crystal, symmetry, case, functional, remark, result, measured
Ca3CoScO6, R-3c, -, hybrid DFT (HSE06), -, theoretical minimum vertical gap between the valence and conduction bands 4.66 eV, -
Cd4ZnS5, #160, -, "r2SCAN, without spin-orbit coupling, over all directions", -, CBM effective mass 0.17 m₀, -
SrGeSe2, Pmc21, (111) surface, r2SCAN+rVV10, -, γ_surf 0.5 J/m^2, -
β-SrAl2O4, #173, F in an interstitial position, DFT (r2SCAN), -, binding energy of a single interstitial F atom 1.32 eV; ΔV_rel(F_i) -2.4 Å³; change in total magnetic moment of the cell on adding one F atom 1 Bohr magnetons, -
La5Ge2C2, Pbam, (210) surface, r2SCAN+rVV10, -, γ_surf 1.0 J/m^2, -
Pd3Te4, #12, -, "r2SCAN, harmonic", -, "frequency of the lowest-lying optic mode at the Brillouin-zone centre (r²SCAN, imaginary taken as negative) 56 cm^-1; ω_max(Γ) (r2SCAN, no LO-TO splitting) 164 cm^-1; minimum r2SCAN phonon frequency at cell-doubling zone-boundary points (negative if imaginary) 32 cm^-1; largest-magnitude imaginary frequency in the r2SCAN phonon spectrum (shown as negative, 0 if none) 0 cm^-1; highest r2SCAN phonon frequency 170 cm^-1; mean phonon wavenumber at the r²SCAN level 107 cm^-1", -
BiTaO4, P-1, interstitial P, "r2SCAN, against HSE06's band edges", -, "donor transition level below the conduction band minimum 1.21 eV; deepest defect transition level, from the nearer of the VBM and CBM 1.27 eV", -
C12N2F10, #15, -, hybrid DFT (HSE06), -, theoretical minimum vertical gap between the valence and conduction bands 2.91 eV, -
Heusler Ni2TaAl, -, -, DFT (r2SCAN), -, B0 211 GPa, -
Sn7SbO16, Immm, -, r2SCANh, -, total magnetic moment per atom 0.0 μB per atom, -
CdZnGe2P4, #82, (103) surface, r2SCAN+rVV10, may be polar, γ_surf 1.0 J/m^2, -
SiS, #36, -, r2SCAN+rVV10, -, hydrogenic donor binding energy 96.7 meV; orbit radius of a donor electron in the hydrogenic model 8.4 Å; total (electronic + ionic) dielectric constant ε0 for screening of a point charge 9.0, -
CdZn4S5, #82, -, TASK, -, theoretical E_gap 3.5 eV, "CdZn4S5 (alloy, F-43m): band gap 3.25 eV (film, 190 nm, optical absorption)"
α-AlO(OH), -, -, r2SCAN+rVV10, -, CBM effective mass 0.41 m₀, -
VNiGe, Pnma, (112) surface, DFT (r2SCAN), -, γ_surf 1.9 J/m^2, -
Ta8Rh, #148, -, DFT (r2SCAN), -, modulus of elasticity in shear 64 GPa; Young's modulus of elasticity 176 GPa, -
tetragonal GeO2, -, -, r2SCANh, -, theoretical minimum vertical gap between the valence and conduction bands 3.66 eV; D_calc 6.30 g/cm^3; decomposition energy ΔEd (compound minus competing phases) -498 meV per atom, "band gap 4.68 eV (rutile), density 6.3 g/cm³ (tetragonal)"
C6H9AsO6, #161, -, "derived from HSE06, and from the study of self-trapping (r2SCAN+rVV10, with the carrier's self-interaction removed), with any spin-orbit correction", -, theoretical band gap (including any spin-orbit correction) minus the self-trapped hole level depth 4.40 eV, -
SrCuTe2, #129, -, DFT (r2SCAN), -, total magnetic moment per atom 0.0 μB per atom, -
CsLaCdSe3, #63, -, hybrid DFT (HSE06), -, formation energy per atom -1.6 eV/atom, -
SrTbF5, #14, -, hybrid DFT (HSE06), 4f levels left out, theoretical E_gap 9.2 eV, -
Sb2Si3O9, #176, -, r2SCAN+rVV10, -, total magnetic moment per atom 0.0 μB per atom, -
TlZnScS3, #63, -, r2SCAN+rVV10, -, theoretical minimum vertical gap between the valence and conduction bands 2.16 eV, -
TlLuTe2, #166, -, hybrid DFT (HSE06), -, theoretical E_gap 1.0 eV, -